Compound & Symmetry & Case & expt. & Functional & Result \\
\hline
HfSiSe & No. 129 & - & - & PET-OMAD-S (machine-learned potential) & G$_{Hill}$ 74.97 GPa; isotropic Young's modulus in the Voigt–Reuss–Hill (VRH) scheme 184.8 GPa; stiffness matrix element C11 212.3 GPa; stiffness matrix element C12 84.11 GPa; stiffness matrix element C13 77.94 GPa; stiffness matrix element C33 148.2 GPa \\
A15 V$_{3}$Pt & - & - & - & PET-OMAD-S (machine-learned potential) & G$_{Hill}$ 99.62 GPa; isotropic Young's modulus in the Voigt–Reuss–Hill (VRH) scheme 259.8 GPa; stiffness matrix element C11 386.1 GPa; stiffness matrix element C12 138.5 GPa; stiffness matrix element C44 86.09 GPa; VRH Poisson's ratio 0.304 \\
ordered Sn$_{0.5}$Ge$_{0.25}$Si$_{0.25}$ & No. 115 & - & - & LDA & G$_{Hill}$ 41.13 GPa; isotropic Young's modulus in the Voigt–Reuss–Hill (VRH) scheme 100.8 GPa; stiffness matrix element C11 122.4 GPa; stiffness matrix element C12 20.11 GPa; stiffness matrix element C13 41.37 GPa \\
rock-salt BaO & No. 225 & - & shear modulus = 36.7 GPa (rock salt, 280 K, adiabatic, Hill average of single-crystal constants, ultrasonic pulse), C11 = 125.7 GPa (single crystal, 293 K, ultrasonic), C12 = 48.1 GPa (single crystal, 293 K, ultrasonic), C44 = 34 GPa (single crystal, single-crystal ultrasonics), Poisson's ratio = 0.256 (rock salt, single crystal, 298 K, Hill average from single-crystal constants, ultrasonic pulse) & PET-OMAD-S (machine-learned potential) & G$_{Hill}$ 38.11 GPa; isotropic Young's modulus in the Voigt–Reuss–Hill (VRH) scheme 97.32 GPa; stiffness matrix element C11 132.6 GPa; stiffness matrix element C12 42.68 GPa; stiffness matrix element C44 34.13 GPa; VRH Poisson's ratio 0.277 \\
RuWMo$_{2}$ & No. 225 & - & - & PET-MAD-S 1.6 (machine-learned potential) & G$_{Hill}$ 62.83 GPa; isotropic Young's modulus in the Voigt–Reuss–Hill (VRH) scheme 171.2 GPa; stiffness matrix element C11 291.1 GPa; stiffness matrix element C12 166.4 GPa; stiffness matrix element C44 63.16 GPa; VRH Poisson's ratio 0.363 \\
Ti$_{2}$RuCu & No. 123 & - & - & SevenNet-l3i5 (machine-learned potential) & G$_{Hill}$ 48.16 GPa; isotropic Young's modulus in the Voigt–Reuss–Hill (VRH) scheme 131.9 GPa; stiffness matrix element C11 230.1 GPa; stiffness matrix element C12 142.3 GPa; stiffness matrix element C13 148.0 GPa; stiffness matrix element C33 188.8 GPa \\
CaPbTe$_{2}$ & No. 123 & - & - & PET-OMAD-S (machine-learned potential) & G$_{Hill}$ 21.75 GPa; isotropic Young's modulus in the Voigt–Reuss–Hill (VRH) scheme 55.45 GPa; highest Γ-point phonon frequency of the simulation cell 149.9 cm⁻¹; mixing enthalpy with respect to Fm-3m CaTe and Fm-3m PbTe 11.21 meV per atom; VRH Poisson's ratio 0.275; speed of sound (longitudinal, polycrystalline) 3.303 km/s \\
LaB$_{2}$C$_{2}$ & No. 127 & - & - & PET-OMAD-S (machine-learned potential) & G$_{Hill}$ 106.5 GPa; isotropic Young's modulus in the Voigt–Reuss–Hill (VRH) scheme 262.1 GPa; stiffness matrix element C11 399.8 GPa; stiffness matrix element C12 162.9 GPa; stiffness matrix element C13 66.12 GPa; stiffness matrix element C33 197.4 GPa \\
Heusler ScNi$_{2}$Sn & - & - & - & PET-OMAD-S (machine-learned potential) & G$_{Hill}$ 54.55 GPa; isotropic Young's modulus in the Voigt–Reuss–Hill (VRH) scheme 144.0 GPa; stiffness matrix element C11 176.9 GPa; stiffness matrix element C12 111.8 GPa; stiffness matrix element C44 77.10 GPa; VRH Poisson's ratio 0.320 \\
Ga$_{2}$AlP$_{2}$As & No. 119 & - & - & PET-OMAD-S (machine-learned potential) & G$_{Hill}$ 42.06 GPa; isotropic Young's modulus in the Voigt–Reuss–Hill (VRH) scheme 106.2 GPa; stiffness matrix element C11 138.8 GPa; stiffness matrix element C12 29.71 GPa; stiffness matrix element C13 56.11 GPa; stiffness matrix element C33 111.2 GPa \\
KLiS & P4/nmm & - & - & PBEsol & G$_{Hill}$ 19.16 GPa; isotropic Young's modulus in the Voigt–Reuss–Hill (VRH) scheme 47.53 GPa; stiffness matrix element C11 61.95 GPa; stiffness matrix element C12 12.18 GPa; stiffness matrix element C13 20.32 GPa \\
4H-ZnS & P63mc & started as P63mc & ZnS (cubic, F-43m): Poisson's ratio = 0.31 (polycrystal, 293 K); ZnS (sphalerite, F-43m): shear modulus = 32.3 GPa (isotropic polycrystal average), longitudinal speed of sound = 5.38 km/s; ZnS (zinc blende, F-43m): Young's modulus = 74.5 GPa & PBEsol & G$_{Hill}$ 34.43 GPa; isotropic Young's modulus in the Voigt–Reuss–Hill (VRH) scheme 90.18 GPa; energy relative to zinc blende 1.37 meV per atom; VRH Poisson's ratio 0.310; speed of sound (longitudinal, polycrystalline) 5.450 km/s \\
HfSnC$_{2}$ & No. 115 & - & - & vdW-DF-cx & G$_{Hill}$ 46.95 GPa; isotropic Young's modulus in the Voigt–Reuss–Hill (VRH) scheme 126.3 GPa; stiffness matrix element C11 235.8 GPa; stiffness matrix element C12 63.71 GPa; stiffness matrix element C13 107.5 GPa \\
TiRhAl$_{2}$ & No. 123 & - & - & MACE-MPA-0 (machine-learned potential) & G$_{Hill}$ 54.96 GPa; isotropic Young's modulus in the Voigt–Reuss–Hill (VRH) scheme 147.6 GPa; stiffness matrix element C11 200.2 GPa; stiffness matrix element C12 119.0 GPa; stiffness matrix element C13 145.6 GPa; stiffness matrix element C33 189.2 GPa \\
CaZn$_{2}$As$_{2}$ & No. 164 & - & - & PET-OMAD-S (machine-learned potential) & G$_{Hill}$ 35.37 GPa; isotropic Young's modulus in the Voigt–Reuss–Hill (VRH) scheme 89.26 GPa; stiffness matrix element C11 128.9 GPa; stiffness matrix element C12 37.97 GPa; stiffness matrix element C13 33.17 GPa; stiffness matrix element C33 100.2 GPa \\
NaGe3 & Pm-3m & - & - & PBE+D3(BJ) & G$_{Hill}$ 19.13 GPa; isotropic Young's modulus in the Voigt–Reuss–Hill (VRH) scheme 51.48 GPa; stiffness matrix element C11 77.00 GPa; stiffness matrix element C12 44.72 GPa; stiffness matrix element C44 21.43 GPa; VRH Poisson's ratio 0.345 \\
B$_{2}$NP & No. 156 & - & - & PBEsol & G$_{Hill}$ 190.8 GPa; isotropic Young's modulus in the Voigt–Reuss–Hill (VRH) scheme 444.6 GPa; stiffness matrix element C11 459.1 GPa; stiffness matrix element C12 89.26 GPa; stiffness matrix element C13 62.72 GPa; stiffness matrix element C33 664.8 GPa \\
hcp Cd & No. 194 & - & shear modulus = 24.5 GPa (293 K), Young's modulus = 62.27 GPa (298 K), C11 = 121 GPa (hexagonal, single crystal, 293 K, ultrasonic), C12 = 41 GPa (hcp (Mg type), single crystal), C13 = 39.9 GPa (hexagonal, single crystal, 300 K), C33 = 51.2 GPa (single crystal, 298 K, adiabatic) & MACE-MPA-0 (machine-learned potential) & G$_{Hill}$ 6.83 GPa; isotropic Young's modulus in the Voigt–Reuss–Hill (VRH) scheme 19.20 GPa; stiffness matrix element C11 72.74 GPa; stiffness matrix element C12 43.44 GPa; stiffness matrix element C13 25.68 GPa; stiffness matrix element C33 27.18 GPa \\
beta-HgS & - & at 3 GPa & HgS (cubic, F-43m) at ambient pressure: C11 = 81.3 GPa, C12 = 62.2 GPa, C44 = 26.4 GPa & PBEsol & G$_{Hill}$ 13.06 GPa; isotropic Young's modulus in the Voigt–Reuss–Hill (VRH) scheme 37.02 GPa; stiffness matrix element C11 83.18 GPa; stiffness matrix element C12 70.11 GPa; stiffness matrix element C44 20.70 GPa; VRH Poisson's ratio 0.417 \\
Ag3Pb & Pm-3m & - & - & PBEsol & G$_{Hill}$ 19.98 GPa; isotropic Young's modulus in the Voigt–Reuss–Hill (VRH) scheme 55.68 GPa; highest Γ-point phonon frequency of the simulation cell 131.2 cm⁻¹; mixing energy relative to Pb and Ag in the Fm-3m structure 94.33 meV per atom; VRH Poisson's ratio 0.394; speed of sound (longitudinal, polycrystalline) 3.152 km/s \\
InBP$_{2}$ & No. 115 & - & - & PBEsol & G$_{Hill}$ 55.70 GPa; isotropic Young's modulus in the Voigt–Reuss–Hill (VRH) scheme 141.1 GPa; stiffness matrix element C11 177.4 GPa; stiffness matrix element C12 39.29 GPa; stiffness matrix element C13 70.24 GPa; stiffness matrix element C33 201.3 GPa \\
elpasolite K$_{2}$NaScF$_{6}$ & - & - & - & CHGNet 0.3.0 (machine-learned potential) & G$_{Hill}$ 16.26 GPa; isotropic Young's modulus in the Voigt–Reuss–Hill (VRH) scheme 42.53 GPa; stiffness matrix element C11 65.24 GPa; stiffness matrix element C12 22.71 GPa; stiffness matrix element C44 13.57 GPa; VRH Poisson's ratio 0.308 \\
YP & No. 225 & - & - & PBEsol & G$_{Hill}$ 62.63 GPa; isotropic Young's modulus in the Voigt–Reuss–Hill (VRH) scheme 152.9 GPa; stiffness matrix element C11 220.3 GPa; stiffness matrix element C12 26.96 GPa; stiffness matrix element C44 46.51 GPa; highest Γ-point phonon frequency of the simulation cell 288.4 cm⁻¹ \\
AlSb & - & +1.5% biaxial strain in the (110) plane & unstrained AlSb (F-43m): shear modulus = 31.9 GPa, Poisson's ratio = 0.26 (polycrystal, 298 K); unstrained AlSb (zincblende, F-43m): Young's modulus = 79.4 GPa (isotropic polycrystal average) & PBEsol & G$_{Hill}$ 28.92 GPa; isotropic Young's modulus in the Voigt–Reuss–Hill (VRH) scheme 72.47 GPa; elastic strain energy 4.513 meV per atom; avg. in-plane stress (+ = tension) 1.599 GPa; VRH Poisson's ratio 0.253 \\